monoclinic PtSbAs [P2_1/c]
functional: DFT (r2SCAN)
lattice parameter a: 6.463 Å
cell length b: 6.270 Å
c: 6.469 Å
calculated density: 10.22 g/cm³
mean nearest-neighbor separation: 2.558 Å
cell angle beta (conventional cell): 103.9 degrees

monoclinic YFe4Ni8 [C2/m]
functional: DFT (r2SCAN)
lattice parameter a: 9.525 Å
cell length b: 8.290 Å
c: 4.691 Å

cubic Cs2LiYI6 [Fm-3m]
functional: DFT (r2SCAN)
lattice parameter a: 12.01 Å

Ti2MnFePt2Ga2 [P-4m2], Ir substituting for Pt (site 2 of 2), 1 in 8
functional: DFT (r2SCAN)
lattice parameter a: 4.293 Å
c: 6.273 Å
mean dopant-site bond length (CN = 8): 2.600 Å
ΔV/V (per-atom volumes): -0.350 %

monoclinic Sr2TaN3 [C2/c], P(N) (site 1 of 4), 1 out of 12
functional: hybrid DFT (HSE06)
lattice parameter a: 6.247 Å
cell length b: 11.25 Å
c: 12.87 Å
mean dopant-site bond length (CN = 2): 2.434 Å
ΔV/V (per-atom volumes): 5.967 %

trigonal IrAg2CuAl4 [P3m1]
functional: DFT (r2SCAN)
lattice parameter a: 4.221 Å
c: 8.139 Å

monoclinic GaAl3N2P2 [Cm]
functional: DFT (r2SCAN)
lattice parameter a: 13.02 Å
cell length b: 3.463 Å
c: 5.995 Å

tetragonal Ru6CoCuAl8 [P4/mmm], Au(Co), 1 out of 4
functional: DFT (PBEsol)
lattice parameter a: 4.179 Å
c: 11.94 Å
mean dopant-site bond length (CN = 8): 2.664 Å
ΔV/V (per-atom volumes): 0.811 %

double perovskite Ca2FeOsO6
functional: DFT (r2SCAN)
lattice parameter a: 5.391 Å
cell length b: 5.531 Å
c: 9.382 Å
calculated density: 6.122 g/cm³
mean nearest-neighbor separation: 2.042 Å
cell angle beta (conventional cell): 125.0 degrees
measured: a = 5.393, b = 5.508 Å (on the paper's own axes)

tetragonal ScTiCu4In2 [P4/mmm]
functional: DFT (PBEsol)
lattice parameter a: 4.564 Å
c: 6.061 Å
calculated density: 7.582 g/cm³
mean nearest-neighbor separation: 2.704 Å
mean In–neighbor distance (14 nearest neighbors): 2.965 Å

monoclinic Pb2Sn4S3Se3 [P2/m], Ga(Sn) (site 1 of 2), 1 out of 8
functional: DFT (PBEsol)
lattice parameter a: 7.173 Å
cell length b: 4.116 Å
c: 10.22 Å
mean dopant-site bond length (CN = 6): 2.891 Å
ΔV/V (per-atom volumes): -1.693 %

orthorhombic Cs2CoSiO4 [Cmc2_1], vanadium dopant on a silicon site, 1 out of 4
functional: DFT (r2SCAN)
lattice parameter a: 5.896 Å
cell length b: 12.45 Å
c: 8.156 Å
mean dopant-site bond length (CN = 4): 1.753 Å
ΔV/V (per-atom volumes): 1.292 %

tetragonal YAuO [P4/nmm], Zr(Y), 1 out of 8
functional: DFT (r2SCAN)
lattice parameter a: 3.811 Å
c: 7.186 Å
mean dopant-site bond length (CN = 4): 2.062 Å
ΔV/V (per-atom volumes): -2.099 %

monoclinic In7GaAs4Sb4 [Pm]
functional: DFT (r2SCAN)
lattice parameter a: 7.706 Å
cell length b: 4.436 Å
c: 14.75 Å

cubic Ba2OsInO6 [Fm-3m], Sr(Ba), 1 out of 8
functional: DFT (r2SCAN)
remark: not the ground state
lattice parameter a: 8.220 Å
mean dopant-site bond length (CN = 12): 2.872 Å
ΔV/V (per-atom volumes): -0.617 %

monoclinic Y6BiSe5 [C2/m]
functional: DFT (r2SCAN)
lattice parameter a: 7.161 Å
cell length b: 12.44 Å
c: 7.195 Å

monoclinic Bi2O2S [C2/c], Pb(Bi), 1 out of 16
functional: DFT (PBEsol)
lattice parameter a: 9.790 Å
cell length b: 6.585 Å
c: 6.808 Å
mean dopant-site bond length (CN = 3): 2.424 Å
ΔV/V (per-atom volumes): -0.568 %

CsKCdPb [Ama2], As substituting for Pb, 1 in 8
functional: DFT (r2SCAN)
lattice parameter a: 6.678 Å
cell length b: 8.952 Å
c: 11.46 Å
mean dopant-site bond length (CN = 2): 2.654 Å
ΔV/V (per-atom volumes): -2.242 %

trigonal Rb2AgRhCl6 [P-3m1]
functional: DFT (r2SCAN)
lattice parameter a: 7.013 Å
c: 6.631 Å
calculated density: 3.494 g/cm³
mean nearest-neighbor separation: 2.614 Å
shortest interatomic distance: 2.368 Å

chalcopyrite silver aluminum disulfide [I-42d], erbium replacing silver, 1 out of 8
functional: DFT (PBEsol)
lattice parameter a: 5.708 Å
c: 10.41 Å
mean dopant-site bond length (CN = 4): 2.665 Å
ΔV/V (per-atom volumes): 2.480 %

trigonal Li2HfBr6 [P-31m]
functional: rev-vdW-DF2
lattice parameter a: 6.641 Å
c: 6.244 Å

monoclinic Ir [C2/m]
functional: DFT (r2SCAN)
lattice parameter a: 4.711 Å
cell length b: 2.720 Å
c: 6.851 Å

3R-CuInO2, Ga(In), 1 out of 7
functional: DFT (r2SCAN)
lattice parameter a: 3.257 Å
c: 17.30 Å
mean dopant-site bond length (CN = 6): 2.017 Å
ΔV/V (per-atom volumes): -3.129 %

orthorhombic Mg3Ag2Ga9 [Immm], Li(Ag), 25% Li substitution
functional: DFT (r2SCAN)
lattice parameter a: 4.262 Å
cell length b: 9.646 Å
c: 12.17 Å
mean dopant-site bond length (CN = 11): 2.816 Å
ΔV/V (per-atom volumes): -0.861 %